| compound | space group | theory | remark | E$_f$ [eV per atom] | experiment |
|---|---|---|---|---|---|
| Nb$_6$MoRu | I4/mmm, tetragonal | PBEsol | - | -0.2 | - |
| Al4PAsBiSb | Pm | PBEsol | - | -0.2 | - |
| BiSb$_3$SeTe$_5$ | Imm2, orthorhombic | OFR2 | doubtful: it includes the strain energy of another functional's geometry | 0.0 | - |
| Au2O3 | Fdd2 | LDA | doubtful: it includes the strain energy of another functional's geometry | -0.3 | formation enthalpy = -13 kJ/mol (powder, differential scanning calorimetry of thermal decomposition) |
| Pt$_6$Ir$_4$AlCo | Amm2, orthorhombic | MACE-MPA-0 (machine-learned potential) | not the ground state | -0.1 | - |
| CsK3Mg2Pb2 | Pm | r2SCAN+rVV10 | - | -0.2 | - |
| CeIrSb | Pnma, orthorhombic | r²SCAN | - | -1.0 | - |
| Sr$_2$ZnGeN | P2$_1$/m, monoclinic | PET-OMat-S (machine-learned potential) | - | -0.6 | - |
| NaAu$_3$TiTe$_4$ | P$\bar{4}$3m, cubic | PET-OMAD-S (machine-learned potential) | - | -0.4 | - |
| Au$_7$CuAl$_2$ | I4/mmm, tetragonal | PET-OMAD-S (machine-learned potential) | doubtful: it relaxed to a cell whose proportions differ from the given one's by over 8% | -0.2 | - |
| Hf$_3$ZrRe$_8$ | P3m1, trigonal | AM05 | doubtful: it includes the strain energy of another functional's geometry | -0.4 | - |
| SrPb2V2O8 | R-3m | LAK | doubtful: it includes the strain energy of another functional's geometry | -2.5 | - |